Simulation summary

Task: estimate the DFT-HSE06 result for Ge6STe5 [C2/m, no. 12].
Answer: calculated energy gap 0.4 eV

Task: estimate the DFT-PBEsol result for MgWRh2 [P4/mmm, no. 123].
Answer: mean atomic volume 15 Å^3/atom

Task: estimate the AM05 result for MgYAu2Zn2 [P-3m1, no. 164].
Answer: DOS near E_F (about ±0.2 eV) 0.454 states/eV per atom

When Tl3NbS4 (I-43m) is measured, the optical gap is 2.5 eV (optical transmittance edge).
Task: estimate the r2SCAN+rVV10 result for Tl3NbS4 [I-43m, no. 217].
Answer: calculated energy gap 2.6 eV

Q: What does DFT-PBEsol give for Ni2Sn [Fd-3m, no. 227]?
A: The shear modulus (VRH average) is 38.01 GPa, the isotropic Young's modulus in the Voigt–Reuss–Hill (VRH) scheme is 105.4 GPa, the c11 is 174.0 GPa, the c12 is 144.5 GPa, the c44 is 70.17 GPa and the ν (Hill average) is 0.386.

Task: estimate the PET-OMat-S (machine-learned potential) result for CaIrCoSi2 [I-4m2, no. 119].
Answer: mean atomic volume 16 Å^3/atom

Q: What does SevenNet-0 (machine-learned potential) give for WTaAl2 [Cmmm] (remark: doubtful: it relaxed to a cell whose proportions differ from the given one's by over 8%; without LO-TO splitting)?
A: The highest Γ-point phonon frequency is 320 1/cm.

Q: What does MACE-MPA-0 (machine-learned potential) give for Cu2In [Cmcm, no. 63]?
A: The energy difference ΔE with respect to the Fd-3m phase is 46.21 meV per atom.

Task: estimate the DFT-r2SCAN result for Cd3SbBrCl2 [Pm].
Answer: directionally averaged hole effective mass (harmonic mean) 0.267 m₀, maximum phonon frequency at Γ (simulation cell) 207.2 1/cm and E_mix (ref. Cd3SbBr3 and Cd3SbCl3, both Pm) -0.702 meV per atom

Q: What does LAK give for HfZr2C2 [R-3m, no. 166] (same cell size and shape as HfTi2C2)?
A: The DOS near E_F (about ±0.2 eV) is 0.306 states/eV per atom.

Q: What does DFT-r2SCAN give for full-Heusler Fe2GaV ((001)-plane biaxial strain: -2.25%, cell clamped out of plane)?
A: The lowest q = 0 optical phonon frequency ν_opt (minus sign if imaginary) is 243.9 1/cm.

Q: What does EAM (force field) give for Co3Al [Fm-3m, no. 225]?
A: The lowest q = 0 optical phonon frequency ν_opt (minus sign if imaginary) is 200.8 1/cm.

Task: estimate the DFT-PBEsol result for ordered Mg0.4Cd0.4Hg0.2Se0.2Te0.8 [Cm, no. 8] (-2% biaxial strain parallel to (010)).
Answer: lowest q = 0 optical phonon frequency ν_opt (minus sign if imaginary) 20.60 1/cm

Q: What does HSE06+D3(BJ) give for ZrMo2O8 [C2/m, no. 12] (+1.12% [100]/[010] shear strain)?
A: The calculated energy gap is 4.7 eV.

Task: estimate the r2SCAN+D3(BJ) result for YInGaAlSb4 [Pm, no. 6].
Answer: lowest q = 0 optical phonon frequency ν_opt (minus sign if imaginary) 17.94 1/cm

Q: What does r2SCANh give for TeSe2 [R-3m] (+1% uniaxial strain along [1-100]) (remark: doubtful)?
A: The calculated energy gap is 0.5 eV.

Task: estimate the LDA+U result for InGaV2O8 [C2/m] (remark: doubtful: it includes the strain energy of another functional's geometry).
Answer: E_mix (ref. InVO4 and GaVO4, both Cmcm) -0.258 meV per atom

Q: What does r2SCAN+D3(BJ) give for Sc4Se3SCl4 [Fmm2, no. 42] ((001)-plane biaxial strain: +2%, cell clamped out of plane)?
A: The lowest q = 0 optical phonon frequency ν_opt (minus sign if imaginary) is 83.25 1/cm.

Q: What does DFT-PBEsol give for KAg3SnSe4 [P-43m, no. 215] (remark: without LO-TO splitting)?
A: The highest Γ-point phonon frequency is 243 1/cm.

Task: estimate the DFT-r2SCAN result for ZrTaV2Ge2 [P4mm, no. 99].
Answer: mean atomic volume 16 Å^3/atom

Q: What does DFT-PBEsol give for V3N [P6322, no. 182] (remark: without LO-TO splitting)?
A: The highest Γ-point phonon frequency is 712 1/cm.

Q: What does PET-OMAD-S (machine-learned potential) give for MoWPt10 [C2/m]?
A: The polycrystalline transverse sound velocity is 2.138 km s⁻¹ and the Debye temperature Θ_D from the average sound velocity is 289.8 K.

Q: What does DFT-PBEsol give for SiGe2 [C2221, no. 20] (remark: doubtful)?
A: The mean clamped-ion dielectric constant is 30.30 and the long-wavelength refractive index n_∞ averaged over polarisation directions is 5.505.

Task: estimate the PET-OMAD-S (machine-learned potential) result for NaZnSeH [R-3m, no. 166] (-0.75% biaxial strain parallel to (11-20)).
Answer: E_strain 0.395 meV per atom and mean in-plane stress (negative in compression) -0.476 GPa

Task: estimate the DD-r2SCANH+SOC result for ordered Mg0.75Hg0.25S [P-43m, no. 215].
Answer: calculated energy gap 3.7 eV

Task: estimate the DFT-PBEsol result for TiSi3C4 [P3m1] (at 2.5 GPa).
Answer: mean atomic volume 11 Å^3/atom

Task: estimate the DFT-PBEsol result for CaTiF6 [Fm-3m, no. 225] (remark: without LO-TO splitting).
Answer: highest Γ-point phonon frequency 645 1/cm

Q: What does rSCAN give for Na2LiTaS4 [P-42m] (-2% uniaxial strain along [100])?
A: The calculated smallest direct gap is 3.623 eV.

Q: What does DFT-HSE06 give for Sr2CuO2Cl [R-3m, no. 166] (same cell size and shape as Sr2CuO2Br)?
A: The calculated energy gap is 4.0 eV.

Q: What does DFT-r2SCAN give for YNiCuZn [R3m]?
A: The lowest q = 0 optical phonon frequency ν_opt (minus sign if imaginary) is 95.11 1/cm.

In experiments on SrHfO3 (Pnma), the band gap is 6.1 eV (film, spectroscopic ellipsometry).
Task: estimate the HLE16 result for SrHfO3 [R3c, no. 161] (same cell size and shape as CaHfO3).
Answer: calculated smallest direct gap 4.669 eV

Q: What does DFT-HSE06 give for HfTiGe [Ima2, no. 46]?
A: The calculated energy gap is 0.0 eV.